Crystal  Space group  Case  Functional  Remark  Result  experiment
SiO2  I4/mmm, No. 139  [100] axis strained uniaxially by -3%  PBEsol  -  V/N 17.4 Å³ per atom  unstrained SiO2 (P3221): volume = 12.58 Å³/atom (298 K, diffraction)
SiTa  P63/mmc, No. 194  -  PBEsol  -  formation enthalpy -0.34 eV/atom  -
Sn  Imma, No. 74  -  LDA  -  DOS near E_F (about ±0.4 eV) 0.473 states/eV per atom  -
Li-Mg compound Li3Mg5  P3m1, No. 156  -  PET-OMat-S (machine-learned potential)  without LO-TO splitting  highest optical phonon frequency at Γ 321 cm⁻¹  -
Pt-Al compound Pt3Al  Pm-3m, No. 221  -  PBE  without LO-TO splitting  highest optical phonon frequency at Γ 206 cm⁻¹  -
KLiTa2O6  R3  -  PBE  -  harmonic average of the effective mass of holes over crystal directions 1.616 m₀  -
stannite ZnCu2GeSe4  -  pressure: 4 GPa  r²SCAN  -  computed lowest direct bandgap 0.267 eV  ZnCu2GeSe4 (I-4) at ambient pressure: band gap = 1.38 eV (powder, diffuse reflectance)
AlGa3N3As  P3m1, No. 156  -  PBE  doubtful  DOS near E_F (about ±0.2 eV) 0.164 states/eV per atom  -
Ru-Co compound RuCo5  Amm2, No. 38  -3% (100) biaxial strain  SevenNet-l3i5 (machine-learned potential)  -  V/N 11.0 Å³ per atom  -
SnGe2Se2Te  Immm, No. 71  -  PBEsol  -  V/N 24.6 Å³ per atom  -
γ′-Co4N  -  -  LDA  -  DOS near E_F (about ±0.2 eV) 1.421 states/eV per atom; spin polarization near E_F -76.78 %; largest on-site spin moment 1.868 μB  Co4N (Pm-3m): ordered moment = 1.75 μB (film, for Co, 17 K, polarised neutron reflectivity at 0.5 T)
B20 RuSi  -  -  PBE  -  V/N 13.3 Å³ per atom  -
Ba2ZrTiO6  P4mm  -  HSE06  -  computed lowest direct bandgap 3.990 eV  -
titanium molybdenum nitride (TiMoN2)  P-6, No. 174  -  PET-OMat-S (machine-learned potential)  -  lowest q = 0 optical phonon frequency ν_opt (minus sign if imaginary) 201.0 cm⁻¹  -
iron chloride (FeCl2)  C2/m, No. 12  [010] axis strained uniaxially by +1%  rev-vdW-DF2  not the ground state  length of lattice vector a 6.198 Å; lattice parameter b 3.477 Å; lattice constant c 6.114 Å; mass density 3.393 g/cm^3; mean nearest-neighbour distance 2.455 Å; shortest Cl–X distance (X in the first shell) 2.455 Å  unstrained FeCl2 (lawrencite, R-3m): density = 3.212 g/cm³ (298 K, X-ray diffraction)
CdHgS2  Pmm2  -1% biaxial strain in the (100) plane  PBE  -  E(ε) − E(0) 1.510 meV per atom; average in-plane stress (σ_xx + σ_yy)/2 (tensile > 0) -0.812 GPa  -
In4AsSb3  R3m, No. 160  -  PBEsol  -  mass density 5.650 g/cm^3; mean nearest-neighbour distance 2.751 Å; length of lattice vector a 4.541 Å; lattice constant c 88.83 Å; average distance from the In site to its 4 nearest neighbors 2.781 Å  -
SnWS2Te2  Cm, No. 8  -  PBE+D3(BJ)  -  computed band gap 0.00 eV  -
CsCl-type LaZn  -  -  rev-vdW-DF2  -  V/N 26.0 Å³ per atom  volume = 26.37 Å³/atom (diffraction)
titanium cobalt nickel germanide (Ti2CoNiGe2)  Pmn21, No. 31  -1.2% (001) biaxial strain  PBE  -  DOS near E_F (about ±0.4 eV) 0.736 states/eV per atom; E(ε) − E(0) 3.259 meV per atom; average in-plane stress (σ_xx + σ_yy)/2 (tensile > 0) -3.069 GPa  -
Ti2CdPb  Pmmm  +0.75% biaxial strain in the (001) plane  PBE  -  length of lattice vector a 3.107 Å; lattice parameter b 4.268 Å; lattice constant c 6.056 Å; mass density 8.587 g/cm^3; mean nearest-neighbour distance 2.967 Å; shortest Pb–X distance (X in the first shell) 3.028 Å  -
ReMoP2Cl2  P-6m2, No. 187  pressure: 3 GPa  PBE+D3(BJ)  -  V/N 15.8 Å³ per atom  -
GaB2As2P  Amm2, No. 38  -  HSE06  -  computed lowest direct bandgap 0.850 eV  -
B3 MgTe  -  pressure: 3 GPa  MACE-MPA-0 (machine-learned potential)  -  enthalpy relative to the wurtzite phase -0.670 meV per atom  -